Calculated properties

monoclinic BiSe2 (C2/m) / PBE+D3(BJ) / shortest Bi–X distance (X any atom) 2.771 Å
monoclinic InGaAl2S6 (Cm) / MACE-MPA-0 (machine-learned potential) / lowest ω_opt(Γ) (< 0 if imaginary) 56.86 cm⁻¹
ZrCrSi2 (Immm) / PBE / net spin moment 0.00 μ_B/atom
As2Te3, two-dimensional (2D) nanosheet, +1.5% uniaxial strain along a shortest lattice vector / PBEsol / lattice constant a 4.033 Å / b-axis lattice constant 9.892 Å / average nearest-neighbor distance 2.716 Å / vertical height h between the lowest and highest atoms 5.981 Å / d_min(As–first shell) 2.635 Å / maximum distance from As to its first-shell neighbors 2.929 Å
Ga3AlSb4 (Amm2), +1% uniaxial strain along [010] / LDA / strain energy 0.686 meV/atom / σ (uniaxial, tension positive) 0.819 GPa
rock-salt CsH (Fm-3m) / PBE / atomic volume 33.2 Å^3/atom [observed: volume 32.40 Å³/atom (diffraction)]
HfZr3S8 (R-3m) / r²SCAN / calculated density 5.022 g/cc / average nearest-neighbor distance 2.558 Å / lattice constant a 4.703 Å / c-axis lattice parameter 36.69 Å / mean S-site bond distance (CN = 4) 2.710 Å
NbRuRhCo (Pmmm) / PET-OMat-S (machine-learned potential) / atomic volume 14.0 Å^3/atom